Computed values

* tetragonal scheelite bismuth vanadate: RPBE formation enthalpy -1.81 eV/atom
* L12 ScPt3 (Pm-3m): BEEF-vdW formation enthalpy -1.03 eV/atom [measured: formation enthalpy -380 kJ/mol, or -0.98 eV/atom]
* NaInSe2 (R-3m): PBEsol formation enthalpy -0.80 eV/atom
* monoclinic Li2ZrO3 (C2/c): RPBE formation enthalpy -2.59 eV/atom [measured: formation enthalpy -1762.3 kJ/mol (298 K)]
* Bi12TiO20 (I23): rVV10 formation enthalpy -1.54 eV/atom
* orthorhombic barium iodide: r2SCAN+D3 formation enthalpy -2.11 eV/atom [measured: formation enthalpy -605 kJ/mol (298 K)]
* c-zirconia: BLYP formation enthalpy -3.48 eV/atom [measured: ZrO2 (monoclinic, P21/c): formation enthalpy -258.5 kcal/mol (298 K)]
* U3Si (I4/mcm): r2SCAN+D4 formation enthalpy -0.26 eV/atom [measured: formation enthalpy -22 kcal/mol, or -0.239 eV/atom (298 K)]
* sillenite bismuth silicon oxide: B3LYP formation enthalpy -1.36 eV/atom
* Ba3InS4Cl (I4/mcm): rVV10 formation enthalpy -1.93 eV/atom
* chalcopyrite AgGaS2 (I-42d): B3LYP formation enthalpy -0.67 eV/atom [measured: formation enthalpy -302.8 kJ/mol (298 K, EMF)]
* Rb2CuVS4 (Fddd): B3LYP formation enthalpy -1.25 eV/atom
* Ba3ThSe7 (Imm2): RPBE formation enthalpy -1.59 eV/atom
* β-Bi2Mo2O9: vdW-DF-cx formation enthalpy -1.79 eV/atom
* CsLiSO4 (cesium lithium sulfate) (Pnma): r2SCAN+D4 formation enthalpy -2.09 eV/atom
* stephanite (Ag5SbS4): r2SCAN formation enthalpy -0.18 eV/atom
* Na2SO3 (sodium sulfite) (P-3): optB88-vdW formation enthalpy -1.83 eV/atom [measured: formation enthalpy -1100.8 kJ/mol (298 K)]
* Ruddlesden-Popper Ba3Zr2S7 (P42/mnm): optB86b-vdW formation enthalpy -2.03 eV/atom
* BGO (bismuth germanate): HSE06 formation enthalpy -1.48 eV/atom
* antifluorite lithium telluride: LAK formation enthalpy -1.10 eV/atom [measured: formation enthalpy -355.64 kJ/mol (298.15 K)]
* ScNi2 (Fd-3m): BLYP formation enthalpy -0.56 eV/atom [measured: formation enthalpy -129 kJ/mol (powder, direct synthesis calorimetry)]
* Pb2NbO2(SeO3)2Cl (P21): PBEsol formation enthalpy -1.48 eV/atom
* Magnéli phase tetratitanium heptoxide: optB88-vdW formation enthalpy -3.27 eV/atom [measured: formation enthalpy -3404.5 kJ/mol (single crystal, 298.15 K, 3rd law equilibria)]
* CuP2 (copper diphosphide) (P21/c): vdW-DF3-opt2 formation enthalpy -0.14 eV/atom [measured: formation enthalpy -121 kJ/mol (298.15 K)]
* α-lithium zinc phosphate: HSE06+D3 formation enthalpy -2.29 eV/atom
* Mg2Pb (magnesium plumbide) (Fm-3m): r2SCAN0 formation enthalpy -0.27 eV/atom [measured: formation enthalpy -52.72 kJ/mol (antifluorite, 300 K)]
* LuNiSi3 (Cmmm): r2SCAN+D4 formation enthalpy -0.69 eV/atom
* CoBr2 (cobalt(II) bromide) (P-3m1): vdW-DF2 formation enthalpy -0.43 eV/atom [measured: formation enthalpy -55 kcal/mol, or -0.795 eV/atom (CdI2 type)]
* TlSe-type thallium indium ditelluride: optB86b-vdW formation enthalpy -0.35 eV/atom
* Ba2TiO4 (P21/c): MS2 formation enthalpy -3.13 eV/atom [measured: formation enthalpy -538 kcal/mol (298 K)]
* Magnéli phase V5O9: revTPSS formation enthalpy -2.37 eV/atom [measured: formation enthalpy -3380.4 kJ/mol, or -2.5025 eV/atom (298 K)]
* antifluorite rubidium oxide: BLYP formation enthalpy -0.99 eV/atom [measured: formation enthalpy -330 kJ/mol (antifluorite, 298 K)]